r2SCAN+rVV10 run on FeCl3 in C2/m finished: average volume per atom = 23 Å³/atom; vs experiment: FeCl3 (R-3): volume 23.04 Å³/atom (diffraction)
HSE06 hybrid DFT run on CsTaS3 in P212121 finished: theoretical Eg^dir = 1.17 eV
r2SCAN meta-GGA run on LuFe2P2 in I4/mmm finished: average volume per atom = 13 Å³/atom
r2SCAN meta-GGA run on LiSc2TaC2 in P63/mmc, spin-unpolarized finished: shear modulus μ = 37 GPa, Young modulus = 95 GPa
GGA-PBE run on Bi2Ge2S5 in P-3m1 finished: average volume per atom = 26 Å³/atom
r2SCAN+rVV10 run on BaMn2OS2 in P4/mmm finished: D_calc = 4.80 g/cm3, signed distance to the hull of all other phases (positive above) = 55 meV atom⁻¹, E_coh = 4.83 eV atom⁻¹
PBE0 run on RaHfF6 in Fm-3m finished: ΔHf = -4.0 eV atom⁻¹
r2SCAN+U+rVV10 run on LiMn4O8 in Cm finished: ΔHf = -1.9 eV atom⁻¹
r2SCANh run on Sr2InNbO6 in P21/c finished: magnetic moment per atom = 0.0 μ_B/atom
GGA-PBE run on tetragonal PdO in P42/mmc finished: D_calc = 7.88 g/cm3, signed distance to the hull of all other phases (positive above) = -116 meV atom⁻¹, E_coh = 3.87 eV atom⁻¹, density of states at the Fermi level = 0.26 per eV per atom; vs experiment: density 8.31 g/cm³, cohesive energy 741 kJ/mol (heats of formation)
r2SCAN meta-GGA run on Nb5Se4 in I4/m finished: shear modulus μ = 55 GPa, Young modulus = 142 GPa
r2SCAN disordered spins, mean field run on KFeO2 in Pna21, transition: Néel finished: molecular-field Néel point from a spin-disorder calculation = 1692 K
HSE06 hybrid DFT run on K3HTeO5 in P1 finished: theoretical band gap Eg = 4.4 eV
r2SCAN+rVV10 run on BC8N in Pm finished: D_calc = 2.30 g/cm3, signed distance to the hull of all other phases (positive above) = 21 meV atom⁻¹, E_coh = 7.54 eV atom⁻¹, density of states at the Fermi level = 0.02 per eV per atom
HSEsol run on alpha-CuInSe2 finished: average volume per atom = 24 Å³/atom; vs experiment: volume 24.26 Å³/atom (diffraction)
r2SCAN+rVV10 run on VOF in P21/c finished: D_calc = 4.77 g/cm3, signed distance to the hull of all other phases (positive above) = 32 meV atom⁻¹, E_coh = 5.86 eV atom⁻¹; vs experiment: VOF (rutile, P42/mnm): density 4.41 g/cm³ (X-ray density, X-ray cell)